DFT results

PBEsol gives Fe3Li3Se4 (space group #8) (biaxially strained by -4.5% in the (001) plane) a unit-cell edge length a of 9.447 Å, a unit-cell edge length b of 8.998 Å, a lattice constant c of 4.022 Å, a density of 4.902 g/cm^3, an average nearest-neighbor distance of 2.383 Å and a minimum first-shell coordination distance d_min of Fe of 2.356 Å.

SevenNet-0 (machine-learned potential) gives Sr3HfSn2O9 (space group P4/mmm) a shear modulus (VRH average) of 84.46 GPa, a VRH Young's modulus of 212.7 GPa, an elastic stiffness coefficient c11 of 284.9 GPa, an elastic stiffness coefficient c12 of 74.97 GPa, an elastic stiffness coefficient c13 of 79.57 GPa and an elastic stiffness coefficient c33 of 284.9 GPa.

r2SCAN gives Pb3Sn3STe5 (space group #47) (-0.75% strain applied along the [001] axis) a strain-induced change in total energy of 0.303 meV/atom and an applied uniaxial stress (σ > 0 for tension) of -0.395 GPa.

optB88-vdW predicts that cubic Mg2Sn has a near-Fermi-level density of states (DOS, window half-width ≈ 0.2 eV) of 0.076 states/eV per atom.

HSE06@PBE gives P2S3 (space group P21/c) a theoretical bandgap energy of 2.21 eV.

PBE predicts that HfNbSi4 (space group #22) has a V/N of 15.4 Å^3/atom.

PBEsol gives cubic ZnS a unit-cell edge length a of 5.359 Å, a density of 4.206 g/cm^3, an average nearest-neighbor distance of 2.320 Å, a minimum first-shell coordination distance d_min of Zn of 2.320 Å and a maximum first-shell bond length around zinc of 2.320 Å. Experimentally, it has a = 5.41 Å (quoted from Landolt-Börnstein) and a density of 4.1 g/cm³ (β (cubic), theoretical density).

PBE gives Sc2PBr2Cl (space group #47) (biaxially strained by -1% in the (010) plane) a near-Fermi-level density of states (DOS, window half-width ≈ 0.2 eV) of 0.332 states/eV per atom, a strain-induced change in total energy of 2.563 meV/atom and an average in-plane stress (σxx + σyy)/2 (tensile > 0) of -1.605 GPa.

PET-OMat-S (machine-learned potential) gives InBSb2 (space group #160) a formation energy from the elements of 0.42 eV/atom.

LDA predicts that MoSiC2 (space group #115) has an elastic stiffness coefficient c13 of 186.0 GPa, an elastic stiffness coefficient c33 of 363.5 GPa and an elastic stiffness coefficient c44 of 61.62 GPa.

r2SCAN predicts that wurtzite AlN (space group P63mc) (+2.4% biaxial strain in the (0001) plane) has a V/N of 10.8 Å^3/atom. Measurements on unstrained AlN (P63mc) find a volume of 10.43 Å³/atom (diffraction).

HSE06@PBE predicts that ordered Cs0.5Na0.5SnCl3 (space group #123) has a theoretical Eg^dir of 1.054 eV.

WC predicts that rutile VO2 has a near-Fermi-level density of states (DOS, window half-width ≈ 0.2 eV) of 0.790 states/eV per atom.

r2SCAN0 predicts that tetragonal perovskite BaTiO3 (pressure: 8 GPa) has a theoretical Eg^dir of 4.504 eV. Measurements on BaTiO3 (tetragonal, P4mm) at ambient pressure find a smallest direct gap of 3.13 eV (single crystal, 298 K, from k^2 extrapolation, optical absorption edge).

SCAN gives In5GaP6 (space group #156) (+1.5% strain applied along the [0001] axis) a theoretical Eg^dir of 0.789 eV.

PET-OMat-S (machine-learned potential) gives Cu2AuIn2 (space group P3m1) an elastic stiffness coefficient c44 of 22.92 GPa.

rev-vdW-DF2 gives hexagonal BN (-3% strain applied along the [1-100] axis) a theoretical Eg^dir of 3.570 eV. When BN (hexagonal (layered), P63/mmc) is measured, the smallest direct gap is 6.42 eV (film, 300 K, photocurrent excitation spectroscopy).

PBEsol predicts that ferruccite (NaBF4) (space group Cmcm) (+1% biaxial strain in the (100) plane, other dimensions held) has a strain-induced change in total energy of 0.189 meV/atom and an average in-plane stress (σxx + σyy)/2 (tensile > 0) of 0.577 GPa.

GW (G0W0 from PBEsol) gives cubic CaSnO3 a theoretical Eg^dir of 3.925 eV.

PBE gives Ba2HfSnTe6 (space group P-3m1) (at 3 GPa) a near-Fermi-level density of states (DOS, window half-width ≈ 0.2 eV) of 0.414 states/eV per atom.

PBE+D3(BJ) gives MgZn3S4 (space group Cm) a CBM effective mass of 0.19 m₀.

PET-OMat-S (machine-learned potential) predicts that BiMnO3 (space group #160) (biaxially strained by -2% in the (11-20) plane) has a V/N of 13.0 Å^3/atom.

PBEsol predicts that HfNbCrN3 (space group #156) (+1% strain applied along the [0001] axis) has a near-Fermi-level density of states (DOS, window half-width ≈ 0.2 eV) of 0.354 states/eV per atom, a spin polarisation in the vicinity of the Fermi level of -6.91 %, a largest local magnetic moment (spin contribution) of 1.933 Bohr magnetons, a strain-induced change in total energy of 0.846 meV/atom and an applied uniaxial stress (σ > 0 for tension) of 3.012 GPa.

optB88-vdW gives TiS (space group #194) (-0.5% strain applied along the [0001] axis) a near-Fermi-level density of states (DOS, window half-width ≈ 0.2 eV) of 0.647 states/eV per atom and a ⟨vF⟩ of 2.640 10⁵ m/s.